With RPBE, we obtain for Eu3 S9 Sb4 in Pnma (remark: it relaxed far from the starting structure) a net magnetization of 1.3 μB/atom. With revPBE, we obtain for LiBaB9O15 in R-3c a ΔH_f of -2.4 eV/atom. Experimentally, CdTe (F-43m) has an electronic permittivity of 7.2 (zincblende, 300 K). With r2SCAN+rVV10, we obtain for zinc-blende cadmium(II) telluride in F-43m a clamped-ion dielectric permittivity ε(∞) of 7.47. Measurements on ZrFe2 (Fd-3m) find a formation enthalpy of -75 kJ/mol. Calculations on C15 ZrFe2 with vdW-DF-cx yield a ΔH_f of -0.3 eV/atom. Measurements on SbF3 (Ama2) find a volume of 16.76 Å³/atom (diffraction). With vdW-DF-cx, we obtain for antimony(III) fluoride in Ama2 a V/N of 16 Å^3/atom. Experimentally, Hf5 Sn3 (P63/mcm) has a volume of 21.79 Å³/atom (diffraction). With AM05, we obtain for Hf5 Sn3 in P6_3/mcm a V/N of 21 Å^3/atom. Calculations on double perovskite Ba2EuSbO6 (on the r2SCAN+D4 structure) with hybrid DFT (HSE06) (remark: on the structure from r²SCAN+D4) yield a clamped-ion dielectric permittivity ε(∞) of 3.88. With LAK, we obtain for Ti2AlC MAX phase in P6_3/mmc a C33 of 300 GPa, a C44 of 123 GPa and a C66 of 132 GPa. Calculations on Ce1 Na1 P2 Se6 in P2_1/c with PBE+D3 yield a net magnetization of 0.1 μB/atom. In experiments on Fe1 O4 V2 (Fd-3m), a = 8.454 Å (cubic spinel, 298 K). With optB88-vdW, we obtain for Fe1 O4 V2 in Fd-3m an a-axis length of 8.388 Å. Calculations on α-titanium silicocarbide with vdW-DF2 yield a C33 of 304 GPa, a C44 of 122 GPa and a C66 of 118 GPa. As measured, Pt5Se4 (P21/c) has a volume of 18.35 Å³/atom (diffraction). With revPBE+D3, we obtain for Pt5Se4 in P21/c a V/N of 18 Å^3/atom. Measurements on Ce1 Pt1 (Cmcm) find a formation enthalpy of -207.6 kJ/mol (298 K, high temperature calorimetry). Calculations on Ce1 Pt1 in Cmcm with r2SCAN+rVV10, corrected for spin-orbit coupling yield a ΔH_f of -1.1 eV/atom. Experiment gives Pb (Fm-3m) a shear modulus of 5.4 GPa (polycrystal, rolled), a Young's modulus of 16 GPa (fcc, 298 K), a Poisson's ratio of 0.44 (cast), a C11 of 49.66 GPa (fcc, single crystal, 296 K, adiabatic) and a C12 of 42.3 GPa (at room temperature, on a single crystal). With HSEsol, we obtain for face-centered cubic metallic lead a shear modulus of a randomly oriented polycrystal of 14.3 GPa, an isotropic modulus of elasticity E of 39.1 GPa, a Poisson's ratio (polycrystalline average) of 0.372, a C11 of 60.9 GPa, a C12 of 46.1 GPa and a C13 of 46.1 GPa. Experimentally, KO2 (I4/mmm) has a = 4.033, c = 6.699 Å (tetragonal CaC2 type, 298 K). Calculations on tetragonal KO2 in I4/mmm with optB86b-vdW yield an a-axis length of 3.858 Å and a cell parameter along the c axis of 6.655 Å. Calculations on zircon-type yttrium orthoarsenate with HSEsol yield a calculated minimum direct band gap of 6.24 eV.